DFT results

CaF2 (space group P42/mnm) was studied in GAM, where its mean atomic volume equals 16.4 A^3/atom. In the lab, CaF2 (Fm-3m) shows a volume of 13.58 Å³/atom (diffraction).
NaAgBi₂W₄O₁₆ (space group No. 8) was studied in MACE-MPA-0 (machine-learned potential), where its mean atomic volume equals 14.3 A^3/atom.
Within DFT-PBEsol, YIr₄Ga₆ (space group No. 121) is found to have a mean atomic volume of 17.7 A^3/atom.
Within PET-OMAD-S+D3(BJ) (machine-learned potential), ordered Mg₀.₅Hg₀.₅SiP₂ (space group No. 82) is found to have a mean atomic volume of 20.2 A^3/atom.
Within vdW-DF2, ordered Hg₀.₄Zn₀.₆S₀.₆Te₀.₄ (space group No. 8) is found to have a mean atomic volume of 28.6 A^3/atom.
Sc5Ag4Tl (space group P4/mmm) was studied in DFT-PBEsol, where its mean atomic volume equals 20.0 A^3/atom.
Co7IrGe8 (space group R3) was studied in DFT-PBEsol, where its mean atomic volume equals 12.3 A^3/atom.
Within rev-vdW-DF2, ε-MoO₃ is found to have a mean atomic volume of 12.8 A^3/atom. In the lab, MoO3 (Pnma) shows a volume of 12.69 Å³/atom (diffraction).